IrO2 (P42/mnm) by PBE+D3 -> net magnetization 0.00 Bohr magnetons per atom
corundum-type V2O3 (R-3c) by rev-vdW-DF2 (remark: in its own antiferromagnetic order) -> net magnetization 0.00 Bohr magnetons per atom
spinel Fe2ZnO4 by RPBE (remark: in its own antiferromagnetic order) -> net magnetization 0.00 Bohr magnetons per atom
red bronze Mo3KO9 by PBEsol -> net magnetization 0.00 Bohr magnetons per atom
C15 LuFe2 (Fd-3m) by OFR2 -> net magnetization 1.01 Bohr magnetons per atom; vs expt.: saturation moment per atom = 1 μB (upper end of the range 2.85-3.00 quoted from two earlier measurements)
rutile MnF2 by r2SCAN0 (remark: in its own antiferromagnetic order) -> net magnetization 0.00 Bohr magnetons per atom
B20 FeSi by r2SCAN+D3 -> net magnetization 0.00 Bohr magnetons per atom; vs expt.: FeSi (phase not stated): saturation moment per atom = 0.1 μB (5 K, disordered alloy, per Fe atom, magnetisation measurements)
MoOCl2 (C2/m) by PBE+D3 -> net magnetization 0.00 Bohr magnetons per atom